Calculated properties

Boltzmann equation in PET-MAD, on a structure that the potential relaxed and DFT didn't gives PdGe2O6 (space group P42/mnm) (temperature: 300) a mean lattice thermal conductivity at 300 K by the Boltzmann equation in a learned potential of 31.52 W/(m K), a lattice thermal conductivity in its best direction at 300 K by the Boltzmann equation in a learned potential of 37.93 W/(m K), a lattice thermal conductivity in its worst direction at 300 K by the Boltzmann equation in a learned potential of 28.32 W/(m K), a ratio of the best direction's lattice thermal conductivity to the worst's at 300 K by the Boltzmann equation in a learned potential of 1.34, a mean lattice thermal conductivity with one isotope of each element at 300 K by the Boltzmann equation in a learned potential of 33.37 W/(m K) and a mean width of the phonons, as a share of their frequency, at 300 K by the Boltzmann equation in a learned potential of 0.80 %. r2SCAN predicts that Mg1 O6 Sr1 Te2 (space group P2_1/c) has a density of 5.19 g/cm³, an energy above competing phases of 15 meV/atom and a cohesive energy of 4.51 eV/atom. r2SCAN gives O16 Sr2 Zr7 (space group R-3) a calculated band gap of 4.58 eV. r2SCAN gives the (001) surface of CdZn2Ge3As2P4 (space group I-42d) a surface energy of 0.76 J/m². r²SCAN+U gives Ba1 K2 Ni3 O6 (space group P-1) a volume of 15.4 Å³ per atom. HSE06 predicts that Ir2 Rh1 (space group Pnma) has a volume of 13.8 Å³ per atom. r²SCAN+rVV10 gives Br5 K1 Sn2(001) (space group I4/mcm) a surface energy of 0.23 J/m². phonons at Γ and the response to a field (r²SCAN+rVV10) gives Ag1 Au2 Nb1 Te4 (space group P-42m) (temperature: 900, bands: hse06, carriers: electrons, doping: 19) a static permittivity, as AMSET was given it of 9.8 and a polar phonon's effective energy of 12 meV. r2SCAN gives Cs2 N4 Re1 Sm1 (space group Pmn2_1) (temperature: 300) a lattice thermal conductivity along c at 300 K by the Boltzmann equation in r2SCAN of 0.72 W/(m K). Experimentally, NbCoSn (F-43m) has a thermal conductivity of 10.8 W/(m K) (polycrystal, 95% dense, 295 K, less the electrons' part, laser flash). r2SCAN predicts that NbCoSn half-Heusler has a lattice thermal conductivity along a at 300 K by the Boltzmann equation in r2SCAN of 22.62 W/(m K), a lattice thermal conductivity along b at 300 K by the Boltzmann equation in r2SCAN of 22.62 W/(m K), a lattice thermal conductivity along c at 300 K by the Boltzmann equation in r2SCAN of 22.62 W/(m K), a free path beyond which half of the heat is carried at 300 K by the Boltzmann equation in r2SCAN of 56.6 nm, a mean lattice thermal conductivity with one isotope of each element at 300 K by the Boltzmann equation in r2SCAN of 23.33 W/(m K) and a share of the heat-carrying phonons' scattering that is by four-phonon collisions at 300 K by the Boltzmann equation in r2SCAN of 3.0 %. In experiments on As2S3 (phase not stated), the density is 3.43 g/cm³ (printed as specific gravity) and the cohesive energy is 3.32 eV per atom (heats of formation). r²SCAN+rVV10 predicts that As2S3 (space group Ia-3) has a density of 3.36 g/cm³ and a cohesive energy of 3.15 eV/atom. r2SCAN predicts that Ir2 O6 Sr1 (space group P-31m) (remark: the magnetic order is undecided) has a net magnetic moment of 0.00 μB per atom. r2SCAN predicts that Pt3Al4Si4 (space group Ibam) has a formation energy of -0.42 eV per atom. Experiment gives Ge1 Mg1 N2 (Pna21) a band gap of 4.28 eV (film, optical transmittance). evGW0 from r²SCAN predicts that Ge1 Mg1 N2 (space group I-42d) has a least direct gap by evGW0 of 4.61 eV. r2SCAN predicts that Co1 Hf2 Mg1 Ni2 Sb3 (space group I-4m2) has a net magnetic moment of 0.00 μB per atom. r²SCAN+rVV10 with the gap of HSE06, with independent particles predicts that SrBi2O4 (space group Pbam) has a film's extinction coefficient k at 193 nm of 1.18 and a film's refractive index n at 193 nm of 2.19.